First-principles data

formula; space group; system; expt.; theory; volume [Å³/atom]
YV2Ge2; I4/mmm; -; -; LDA; 16.4
monoclinic Sc2AlN3; C2/m; -; -; HSE; 10.3
monoclinic ordered In0.75Al0.25P0.75As0.25; Cm; -; -; PET-OMat-S (machine-learned potential); 25.6
MnCo; Pmma; -0.5% biaxial strain in the (001) plane; -; PET-OMat-S (machine-learned potential); 10.3
rhombohedral AuInPd; R-3m; -; -; MACE-MPA-0 (machine-learned potential); 19.9
B1 InN; -; -1.5% uniaxial strain along [110]; unstrained InN (P63mc): volume = 15.39 Å³/atom (diffraction); optB88-vdW; 13.2
tetragonal LaRu2B2; I4/mmm; -; -; r²SCAN; 16.1
orthorhombic SrScAgS3; Cmcm; -; -; HSE; 21.5